Computed values

- CRh3Y (Pm-3m): PET-OMAD-S (machine-learned potential) average volume per atom 14.0 A^3/atom
- C1b MnNiSb, -1.2% [001] uniaxial strain: GGA-PBE DOS within ~0.2 eV of E_F 0.252 states/eV per atom, ⟨v_F⟩ 7.916 10⁵ m/s, electron spin polarization in an energy window around E_F 94.83 %, maximum spin magnetic moment on a single atom 3.682 μB, energy relative to the unstrained structure 0.892 meV per atom, tension-positive uniaxial stress -1.388 GPa; vs measured: unstrained MnNiSb (half-Heusler, F-43m): ordered moment = 3.85 μB (for Mn, spin moment only, XMCD sum rules)
- H2PbCo2As2O10 (C2/m): PET-OMat-S (machine-learned potential) min. optical phonon freq. at Γ (imag. as negative) 40.77 cm^-1
- lithium hexafluoroaurate (R-3), (0001) plane strained biaxially by +1.6%, remaining dimensions unchanged: GGA-PBEsol min. optical phonon freq. at Γ (imag. as negative) 95.78 cm^-1
- Pb2Se3Sn (Cmcm): r²SCAN0 (remark: doubtful: it includes the strain energy of another functional's geometry) relative energy E_rel (reference: P2/m ordering) -0.556 meV per atom
- CoSiV (F-43m): HSE06 calculated lowest direct band-gap energy E_dir 1.935 eV
- MoRhCo2 (P3m1): LDA (VWN) DOS within ~0.2 eV of E_F 1.132 states/eV per atom, ⟨v_F⟩ 3.199 10⁵ m/s, electron spin polarization in an energy window around E_F -18.92 %, maximum spin magnetic moment on a single atom 1.589 μB
- Fe8Ga6Ni8Si7 (Fm-3m): GGA-PBE formation energy from the elements -0.28 eV atom⁻¹
- lithium indium oxide (R-3m), +1.5% [0001] uniaxial strain: HSE06@PBE calculated E_g 3.85 eV; vs measured: unstrained LiInO2 (tetragonal, I41/amd): band gap = 4.0 eV (powder, UV-vis diffuse reflectance)
- ordered NiSi0.25Ge0.75 (Pm), -1.5% (010) biaxial strain: GGA-PBEsol DOS within ~0.2 eV of E_F 0.270 states/eV per atom, energy relative to the unstrained structure 2.908 meV per atom, average in-plane stress (tensile positive) -2.239 GPa
- Au2In (P6_3/mmc): LDA (remark: doubtful: it includes the strain energy of another functional's geometry) formation energy from the elements -0.09 eV atom⁻¹
- B2NP (P3m1): PBE+D3(BJ) DOS within ~0.4 eV of E_F 0.217 states/eV per atom
- AgLaO6PbTe (F-43m): HSE06@PBE calculated lowest direct band-gap energy E_dir 2.655 eV
- tungsten trisulfide (Pm-3m): GGA-PBEsol (remark: doubtful: it includes the strain energy of another functional's geometry) relative energy E_rel (reference: P6/mmm structure) 35.83 meV per atom
- Ge3SiO8 (P2/m): GGA-PBE Ge-site bond length averaged over the 6 nearest neighbours 1.908 angstrom
- zinc-blende ZnSe (F-43m), -1.2% uniaxial strain along [110]: GLLB-SC directionally averaged hole effective mass (harmonic mean) 0.273 m_e; vs measured: unstrained ZnSe (F-43m): hole mass = 0.6 m_e (density-of-states)
- Cd3O4Pb (I4mm): rVV10 average volume per atom 17.3 A^3/atom
- Na4O3Sn (Cc), -2.4% (100) biaxial strain: r²SCAN lattice constant a 5.840 angstrom, b lattice parameter 16.19 angstrom, lattice parameter c 5.708 angstrom, D_calc 3.370 g cm⁻³, average nearest-neighbor distance 2.152 angstrom, min. Sn–1NN distance 2.023 angstrom
- BiCa2O6Ta (I4/m): GGA-PBE D_calc 6.502 g cm⁻³, average nearest-neighbor distance 2.128 angstrom, lattice constant a 5.839 angstrom, lattice parameter c 8.482 angstrom, Ta-site bond length averaged over the 6 nearest neighbours 1.999 angstrom
- CoFe (Cmmm), -2% (001) biaxial strain: EAM (force field) energy relative to the unstrained structure 10.99 meV per atom, average in-plane stress (tensile positive) -8.146 GPa
- Au2I2PTe3 (Pm), -2% (001) biaxial strain: GGA-PBE maximum first-shell Te–neighbour separation r_max 2.846 angstrom, lattice strain Δd/d_0 of the (001) planes 2.753 %
- ReW3 (Pm-3n), -3% (001) biaxial strain: EAM (force field) energy relative to the unstrained structure 26.08 meV per atom, average in-plane stress (tensile positive) -9.555 GPa
- BiNbO6Sr2 (I4/m), at 2.5 gigapascals: GGA-PBEsol directionally averaged hole effective mass (harmonic mean) 0.420 m_e
- GaIn3S2Se2 (P3m1), -1.2% (0001) biaxial strain: PBE+D3(BJ) calculated E_g 0.89 eV